Calculated properties

MgPb3TeS2Se [P1] by MACE-MPA-0 (machine-learned potential) → V/N 28.6 Å³/atom
InGeS₃ [P3̄1m] by SevenNet-l3i5+D3(BJ) (machine-learned potential) → V/N 22.3 Å³/atom
Ga₄Al₂PBi₅ [R3] by r2SCAN → V/N 29.7 Å³/atom
LaNi₂GeN [Cmcm] by PBEsol → V/N 14.2 Å³/atom
Sn₂SSe₃ [Pmn2₁] by r²SCAN+D3(BJ) → V/N 25.5 Å³/atom
Be₂ZnTe₃ [Cc] by r2SCAN → V/N 24.5 Å³/atom
AuCu3-type TbTl₃ by r2SCAN (remark: not the ground state) → V/N 26.6 Å³/atom; vs lab value: volume 25.66 Å³/atom (diffraction)
Sr₂Pd₄As₃ [I4̄m2] by r2SCAN → V/N 20.8 Å³/atom
Co21Ni2Pt [Immm] by r2SCAN → V/N 11.0 Å³/atom
FeCoNi₂ [P3̄m1] by PBEsol → V/N 10.6 Å³/atom
YZnAsO [R3̄m] by r2SCAN → V/N 17.4 Å³/atom
Sc6Zn5Si [Cmmm] by PBEsol → V/N 17.8 Å³/atom
In₄HgTe₃ [P2/c] by PBEsol → V/N 28.8 Å³/atom
Zr₃TiSe₈ [R3̄m] by rev-vdW-DF2 → V/N 25.5 Å³/atom
Ta₂Nb₃Ge [Cmmm] by PET-OMat-S (machine-learned potential) → V/N 17.8 Å³/atom
Al₅PAsSb₃ [Imm2] by PET-MAD-S 1.6 (machine-learned potential) → V/N 26.2 Å³/atom
CaMg₂Hg₃O₆ [C2/m] by r2SCAN → V/N 14.5 Å³/atom
RbLiSnBrCl₅ [P1] by PBEsol → V/N 30.2 Å³/atom
CaMg₂P₂O₈ [P3̄] by MACE-MPA-0 (machine-learned potential) → V/N 13.8 Å³/atom
Ir2AuZn3 [P4/mmm] by PBEsol → V/N 14.0 Å³/atom
BeZn₂S₃ [Imm2] by r2SCAN → V/N 17.7 Å³/atom
NaLi₂TeF [P4/mmm] by r2SCAN → V/N 16.8 Å³/atom
SrAgZn₂In [Imm2] by PBEsol → V/N 22.0 Å³/atom
ZrTaNi4 [F-43m] by EAM (force field) → V/N 13.0 Å³/atom
wolframite-type MgWO₄ [P2/c] by PBEsol → V/N 11.0 Å³/atom; vs lab value: volume 11.00 Å³/atom (diffraction)
MgPbP₂ [I4̄2d] by r²SCAN+D3(BJ) → V/N 26.0 Å³/atom
FeB-type ZrGe by r2SCAN → V/N 18.8 Å³/atom
InZr₅N₄ [C2/m] by BEEF-vdW → V/N 15.0 Å³/atom
Ti4Fe2As3 [Amm2] by PBEsol → V/N 13.9 Å³/atom
RbPtF₆ [R3̄m] by PET-MAD-S 1.6 (machine-learned potential) → V/N 16.2 Å³/atom
CoRu₃Ag₆Cu₆ [Pm] by r2SCAN (remark: doubtful) → V/N 14.2 Å³/atom
ZrPtSi [P6̄2m] by PBEsol → V/N 16.1 Å³/atom; vs lab value: ZrPtSi (Pnma): volume 16.17 Å³/atom (295 K, diffraction)